Computed values

formula  space group  case  expt.  method  result
calcium zirconate (CaZrO3)  Pm-3m, no. 221  using the CaGeO3 cell parameters  -  mBJ  calculated band gap 4.20 eV
Nb3 Sb1  Pm-3n, no. 223  biaxial ε_∥ = +1.2%, (110) plane  unstrained Nb3 Sb1 (Pm-3n): volume = 18.24 Å³/atom (diffraction)  PET-MAD-S 1.6 (machine-learned potential)  mean atomic volume 18.8 Å³ per atom
Mo1 N6 Ta5  Imm2, no. 44  -  -  DFT-PBEsol  formation enthalpy -1.21 eV/atom
F4 Rb2 V1  I4/mmm, no. 139  biaxial ε_∥ = +0.5%, (001) plane  -  DFT (LDA)  maximum local spin moment 2.586 μ_B
Ag2 Au1 In1  I4/mmm, no. 139  -  -  DFT-r2SCAN  mean atomic volume 18.4 Å³ per atom
I6 In1 K3 Tl2  Cm, no. 8  -  -  BEEF-vdW  electron effective mass m* 0.39 m_e
C1 N1 Ta2 V2  P-3m1, no. 164  -  -  PET-MAD-S 1.6 (machine-learned potential)  Voigt–Reuss–Hill shear modulus 65.56 GPa; VRH Young's modulus 178.7 GPa; elastic constant C11 374.4 GPa; elastic constant C12 92.34 GPa; elastic constant C13 148.8 GPa; elastic constant C33 443.0 GPa
K3 Nb1 O4  Imm2, no. 44  -  -  AM05  calculated band gap 3.06 eV